First-principles data

Calculations on ErPdSb (F4̄3m) with r2SCAN meta-GGA (remark: 4f levels left out) yield a theoretical band gap of 0.3 eV. Measurements on ErPdSb (F-43m) find a band gap of 0.28 eV (polycrystal, Arrhenius slope of high-temperature resistivity).
Calculations on rock-salt BaTe (Fm3̄m) with DFT (PBE) yield a volume of 44 Å³/atom. In experiments on it, the volume is 42.62 Å³/atom (diffraction).
With revPBE, we obtain for SrB₄O₇ (Pmn2₁) a volume of 9 Å³/atom. When it is measured, the volume is 8.37 Å³/atom (diffraction).
Calculations on rock-salt PbTe with r2SCAN+rVV10, Reuss's bound at 300 K yield a bulk modulus of 42 GPa. Measurements on it find a bulk modulus of 39.76 GPa (NaCl-type, 298 K, adiabatic).
With r2SCAN+D4, we obtain for hcp Zn (P6₃/mmc) (remark: without LO-TO splitting) a top optical phonon of 161 cm-1. In the lab, it shows a highest zone-centre phonon of 152 cm⁻¹ (hcp, 80 K, Γ3+ mode).
Calculations on OsO₄ (C2/c) with revPBE+D3 yield a lattice constant a of 9.506 Å, a lattice constant b of 4.553 Å, a lattice constant c of 8.720 Å and a cell angle β of 116.57 degrees.
With optB88-vdW, we obtain for C15 NbCo2 (Fd-3m) an energy of formation of -0.2 eV/atom. As measured, it has a formation enthalpy of -13.7 kcal/mol, or -0.198 eV/atom (298 K).
Calculations on Ta2AlC MAX phase (P63/mmc) with r2SCAN0 yield an elastic constant C33 of 372 GPa, an elastic constant C44 of 163 GPa and an elastic constant C66 of 104 GPa.